Simulation summary

[PBE+D3(BJ)] ordered SnS₁.₆Se₀.₄ (P3̄m1, no. 164), P3̄m1 site ordering, fraction of unlike pairs = 10%: computed smallest direct gap = 1.220 eV
[GGA-PBEsol] TiSiO₄ (F4̄3m, no. 216), 6 GPa: volume = 19.7 Å³ per atom
[GGA-PBEsol] In₅Sb₄Bi (R3m, no. 160), uniaxial strain ∥ [0001]: +2.25%, transverse dimensions constant: energy relative to the unstrained cell = 3.997 meV/atom, uniaxial stress, positive in tension = 1.599 GPa
[r2SCAN meta-GGA] rock-salt MgTe: computed band gap = 1.00 eV; vs experiment: MgTe (phase not stated): band gap = 3.49 eV
[r2SCAN meta-GGA] Si2N2O (Cmc21), -3% biaxial strain in the (010) plane (remark: doubtful): hole mass (harmonic mean over directions) = 3.617 m_e
[GGA-PBEsol] Ge₂SiN₄ (I4̄2d, no. 122), (001) biaxial strain, ε = -2% (remark: doubtful): hole mass (harmonic mean over directions) = 1.383 m_e
[r2SCAN meta-GGA] δ-TiH2 (Fm-3m), -0.75% biaxial strain in the (110) plane: density of states within about 0.2 eV of the Fermi level = 0.500 states/eV per atom, mean Fermi velocity = 2.027 10⁵ m/s, energy relative to the unstrained cell = -0.766 meV/atom, mean in-plane stress, positive in tension = 1.076 GPa
[GGA-PBEsol] MgZnPI (P3m1, no. 156): density = 3.698 g/cm³, mean distance to the nearest neighbour = 2.441 Å, lattice constant a = 4.275 Å, lattice constant c = 7.025 Å, mean distance from the P site to its 4 nearest neighbours = 2.411 Å
[GLLB-SC] MgSnS₂ (P4/nmm, no. 129), 4 GPa: electron effective mass = 0.85 electron masses
[PET-MAD-S 1.6 (machine-learned potential)] GaY5N6 (Cm): volume = 16.3 Å³ per atom
[GFN1-xTB (tight binding)] MoSSe (Cm), +1% biaxial strain in the (100) plane (remark: doubtful: it relaxed to a cell whose proportions differ from the given one's by over 8%): computed band gap = 0.68 eV; vs experiment: MoSSe (P3m1): optical gap = 1.78 eV (film, 1 layer, 0 K, photoluminescence of the neutral exciton)
[GGA-PBEsol] BiSb₃SeTe₅ (Imm2, no. 44), (001) biaxial strain, ε = -0.75%: density of states within about 0.2 eV of the Fermi level = 0.611 states/eV per atom, energy relative to the unstrained cell = 1.075 meV/atom, mean in-plane stress, positive in tension = -0.522 GPa
[DFT-LDA] CuAu-I-type MnPd (remark: not the ground state): mean Fermi velocity = 4.959 10⁵ m/s, spin polarisation near the Fermi level = -42.28 %, largest spin moment on one atom = 3.769 μB; vs experiment: MnPd (CuAuI type, P4/mmm): ordered moment = 4.4 μB (for Mn, 298 K, neutron diffraction)
[GGA-PBEsol] Ba2RuTaO6 (Fm-3m), +3% uniaxial strain along [001], other dimensions held: magnetic moment = 0.10 μB per atom
[r2SCAN+rVV10] TaW₂MoS₈ (P6̄m2, no. 187), (0001) biaxial strain, ε = +0.5%: density of states within about 0.4 eV of the Fermi level = 0.167 states/eV per atom
[GGA-PBEsol] TaW (Cmmm, no. 65), (001) biaxial strain, ε = +1.2% (remark: without LO-TO splitting): highest zone-center phonon = 196 cm⁻¹
[GGA-PBE] Au2Ni3Sn2 (Cm), -2.4% uniaxial strain along [010], other dimensions held: density of states within about 0.2 eV of the Fermi level = 0.633 states/eV per atom, energy relative to the unstrained cell = 5.086 meV/atom, uniaxial stress, positive in tension = -3.971 GPa
[WC] ZrAl₂Sn (Pmm2, no. 25) (remark: doubtful): mean Fermi velocity = 4.819 10⁵ m/s
[EAM (force field)] AgAl₃ (Cmmm, no. 65), uniaxially strained by -0.8% along [010]: volume = 16.6 Å³ per atom
[GGA-PBEsol] ZrSiO₄ (P6̄m2, no. 187), lattice parameters set to GeSiO₄ values: hole mass (harmonic mean over directions) = 1.885 m_e
[GGA-PBE] wilkmanite (Ni3Se4) (C2/m), +1.5% biaxial strain in the (010) plane: computed band gap = 0.00 eV; vs experiment: unstrained Ni3Se4 (C2/m): band gap = 0 eV (metallic, no gap)
[r2SCAN meta-GGA] Pb₂TiMnO₆ (P4/mmm, no. 123): magnetic moment = 0.30 μB per atom
[GGA-PBE] InTe (I4/mcm), +3% biaxial strain in the (001) plane: energy relative to the unstrained cell = 6.170 meV/atom, mean in-plane stress, positive in tension = 0.978 GPa
[PBE0@PBE] MoO2, sheet: ionization energy = 7.30 eV